First-principles data

* beta-Sn [I41/amd], -1.5% uniaxial strain along [110]: r2SCAN calculated band gap 0.00 eV; vs experiment: unstrained Sn (I41/amd): band gap 0 eV (a metal, no gap)
* orthorhombic Ge1 Hf1 O8 Ti2 [Cmmm, no. 65]: DD-RSH-CAM calculated band gap 4.40 eV